When intermetallic ZrCuGa₂ (P4/nmm) is calculated with mBEEF, the density of states within about 0.2 eV of the Fermi energy is 0.338 states/eV per atom.
We ran r2SCAN on intermetallic VPt₂ (Cmcm) and found that its ΔEf is -0.5 eV per atom. Experiment gives VPt2 (Immm) a formation enthalpy of -111.6 kJ/mol (direct synthesis calorimetry at 1473 K).
We ran Stillinger-Weber (force field) on CdHg₂ZnTe₄ (cadmium mercury zinc telluride) (P4̄m2) (under biaxial strain of +1% in the (110) plane) and found that its V/N is 33 A^3/atom.
When intermetallic NiCu₄ (I4/m) (keeping the PdCu₄ lattice) is calculated with r2SCAN, the density of states within about 0.2 eV of the Fermi energy is 0.443 states/eV per atom.
When antiperovskite Ca₃SnO (Pm3̄m) (under biaxial strain of +1.5% in the (111) plane) is calculated with HSE06, the lowest zone-center optical phonon frequency (negative if imaginary) is 105.1 cm⁻¹.
We ran PET-OMat-S (machine-learned potential) on intermetallic TiIr₂Cu (I4/mmm) and found that its ΔEf is -0.5 eV per atom.
We ran PBEsol on Cu₂HgGeTe₂SSe (Cm) (ε_[001] = +1.2%, uniaxial) and found that its V/N is 25 A^3/atom.
We ran DD-r2SCANH on ordered InSe₀.₇₅S₀.₂₅ (Cm) and found that its calculated lowest direct bandgap is 1.626 eV.
When intermetallic Ir₃Pd (R3̄m) is calculated with HSE03, the calculated band-gap energy is 0.0 eV.
When K₂HgSnSe₄ (potassium mercury tin selenide) (I4̄2m) (under biaxial strain of +3% in the (001) plane) is calculated with r2SCANh, the calculated band-gap energy is 2.6 eV. In experiments on unstrained K2HgSnSe4 (tetragonal), the band gap is 2.01 eV.
When MgCdGe₂P₄ (I4̄) is calculated with HSE12s, the calculated lowest direct bandgap is 2.134 eV.
When Ba₂Sn₃O₈ (barium tin oxide) (C2/m) (under biaxial strain of +0.75% in the (001) plane) is calculated with HSE06, the calculated band-gap energy is 3.9 eV.
When ZrTe₂ (zirconium telluride) (R3̄m) (P = 3 GPa) is calculated with HSE06+D3(BJ), the density of states within about 0.2 eV of the Fermi energy is 0.237 states/eV per atom and the mean carrier speed at the Fermi energy is 7.086 10⁵ m/s.
When ZnCd₃SeS₂Te (Cm) is calculated with HSE06, the average distance between Zn and its 4 nearest neighbours is 2.505 Å and the average distance between Cd and its 4 nearest neighbours is 2.645 Å.
When intermetallic WMoSn (I4/mmm) (P = 4.5 GPa) is calculated with SevenNet-0 (machine-learned potential), the V/N is 19 A^3/atom.
When OsRuP4 (P2/m) (on the lattice of OsRuAs4) is calculated with PBEsol+DMFT, the largest long-lived d-shell local moment in the paramagnetic state is 0.000 μ_B and the largest instantaneous d-shell magnetic moment is 1.438 μ_B.